Computed values

Pt3Al in Pm-3m, +0.8% biaxial strain in the (001) plane
functional: PBEsol
computed bandgap energy: 0.00 eV

BrCl2P3Zn6 in P31m
functional: r²SCAN+D3(BJ)
remark: doubtful: so small a gap may close between the k-points
computed bandgap energy: 0.02 eV

CdHgSe4Zn2 in P-42m
functional: HSE06@PBE
computed bandgap energy: 1.13 eV

Al3Ga2Sb5 in Cm, ε_biax = -3% in the (001) plane
functional: HSE06@PBE
computed bandgap energy: 1.10 eV

B2 NiGa in Pm-3m
functional: vdW-DF2
computed bandgap energy: 0.00 eV

InGaPSb in R3m
functional: r²SCAN0
computed bandgap energy: 1.26 eV

AuCuHgI4 in P222, on the lattice of AgCuHgI4
functional: PBEsol
computed bandgap energy: 0.64 eV

YTaO4 in P-4m2
functional: GW (G0W0 from PBEsol)
computed bandgap energy: 3.87 eV
lab value: YTaO4 (phase not stated): optical gap = 5.0 eV (luminescence excitation spectrum)

GeSi6Sn in P-42m, uniaxially strained by +0.75% along [110]
functional: GW (G0W0 from PBE)
computed bandgap energy: 0.55 eV

Pb2SSe in R-3m
functional: HSE06@PBE
computed bandgap energy: 0.59 eV
lab value: PbS0.5Se0.5 (alloy, Fm-3m): band gap = 0.33 eV (300 K)

MoS8W3 in R3m
functional: HSE06
computed bandgap energy: 1.45 eV
lab value: Mo0.25W0.75S2 (R3m): band gap = 2.27 eV (nanostructure, 1 layer, 295 K, scanning tunnelling spectroscopy)

CaMoO3 in Cmcm, -3% biaxial strain in the (001) plane
functional: PBEsol
computed bandgap energy: 0.00 eV

Na2NbO6Ta in R3, ε_biax = +2% in the (0001) plane
functional: PBE
computed bandgap energy: 2.67 eV

perovskite cesium cadmium fluoride, ε_biax = +2% in the (001) plane
functional: PBEsol
computed bandgap energy: 3.05 eV

GeO8Si3 in Immm, uniaxial [010] strain of -4.5%, laterally clamped
functional: HSE06
computed bandgap energy: 6.32 eV

AgCrSSe in R3m, pressurized to 1.5 GPa
functional: PBE
computed bandgap energy: 0.55 eV

AlGe2La2Pt in Imm2, in the unit cell of La2PtAlSi2
functional: PBE
computed bandgap energy: 0.00 eV

BaO6SnTi2 in P4mm
functional: GW (G0W0 from PBE)
computed bandgap energy: 2.87 eV

Al4B4N7P in Pmm2
functional: HSE06@PBE
computed bandgap energy: 2.54 eV

Li3ScAs2Mo2O14 in P-1, on the lattice of Li3AlAs2Mo2O14
functional: LDA
computed bandgap energy: 2.88 eV

Ga2STe in R-3m, ε_biax = +1% in the (10-10) plane
functional: r²SCAN
computed bandgap energy: 0.00 eV

CsCuO2 in Cmcm, ε_biax = +1.5% in the (001) plane
functional: PBEsol
remark: doubtful
computed bandgap energy: 0.91 eV

SSeSn in P3m1
functional: WC
computed bandgap energy: 0.29 eV
lab value: SSeSn (alloy, P-3m1): band gap = 1.59 eV (nanostructure, diffuse reflectance)

Ni2RuCuAl2 in P-4m2, at 20 GPa
functional: TPSS
computed bandgap energy: 0.00 eV